CdZnSe2 [R3m], neutral Se vacancy (next to 1 Cd and 3 Zn), under +2% of biaxial strain in the (0001) plane ({111} on the underlying cubic axes), 28-atom cell, from the pure elements by PBE+D3 (remark: doubtful: it includes the strain energy of another functional's geometry) => defect formation energy 3.1 eV
AsNiSe [P2_13] by PBE => lattice constant a 5.878 Å, density 6.951 g/cm³, mean distance to the nearest neighbour 2.435 Å, shortest distance between two atoms 2.422 Å [lab value: a = 5.845 Å; AsNiSe (jolliffeite, Pa-3): density 7.1 g/cm³ (calculated from X-ray cell)]